When Au3TaSe4 in P-43m is calculated with PET-OMat-S (machine-learned potential), the volume is 29.9 Å³/atom.
We ran PBEsol on CaIn₂I₄ in C2/m and found that its volume is 38.6 Å³/atom.
We ran r2SCAN+D3(BJ) on C₆H₆S₄ in P2₁ and found that its calculated lowest direct band-gap energy E_dir is 1.398 eV.
We ran HSE06 on Ru₃CoNiSi₅ in P4mm (at 8 GPa) and found that its calculated band gap is 0.00 eV.
When LiIr₂NaO₆ in R3 is calculated with MACE-MPA-0 (machine-learned potential), the volume is 10.7 Å³/atom.
We ran PBEsol on Li₂InBiCl₆ in R3̄ and found that its directionally averaged hole effective mass (harmonic mean) is 0.692 mₑ.
We ran PBEsol on Ba₂ScTaO₆ in P4/mmm (ε_[001] = -1.5%, uniaxial) and found that its lowest optical-branch frequency at the BZ center (negative for an imaginary mode) is -80.33 cm⁻¹.
When NbMnNi₂ in I4/mmm is calculated with AM05, the E_f is -0.15 eV/atom.
When Ti₂Nb₃Ru₅ in P4/mmm (at 5 GPa) is calculated with PBEsol, the mean density of states in a window of roughly ±0.2 eV centred on EF is 0.893 states/eV per atom.
When kesterite Ag₂ZnSiS₄ ((001) plane strained biaxially by -1.5%) is calculated with PBEsol, the directionally averaged hole effective mass (harmonic mean) is 0.968 mₑ, the strain energy per atom is 2.093 meV/atom and the mean in-plane stress σ∥ (positive = tensile) is -1.077 GPa.
We ran PET-OMat-S (machine-learned potential) on Ba₈Cu₃Au₃Zn₂ in P1 (remark: without LO-TO splitting) and found that its highest phonon wavenumber at q = 0 (without LO–TO splitting) is 129 cm⁻¹.
We ran r²SCAN on ilmenite-type zinc metatitanate in R3̄ (ε_[0001] = +1%, uniaxial) and found that its directionally averaged hole effective mass (harmonic mean) is 1.427 mₑ, its strain energy per atom is 0.657 meV/atom and its σ_uniaxial (tensile > 0) is 2.158 GPa.
We ran LDA on CuLaOTe in P4/nmm (fixed CuInOTe cell) and found that its calculated band gap is 0.95 eV. In experiments on unstrained CuLaOTe (P4/nmm), the band gap is 2.31 eV (293 K, optical absorption edge).
When CuWS4 in P2/c (at 2 GPa) is calculated with r²SCAN, the maximum first-shell bond length around copper is 2.532 Å and the volume strain εV is -2.912 %.
We ran r²SCAN on Al₃Ga₃P₂As₄ in P3m1 and found that its directionally averaged hole effective mass (harmonic mean) is 0.247 mₑ.
When gamma-Na₂UF₆ is calculated with r2SCAN-L, the calculated band gap is 0.87 eV.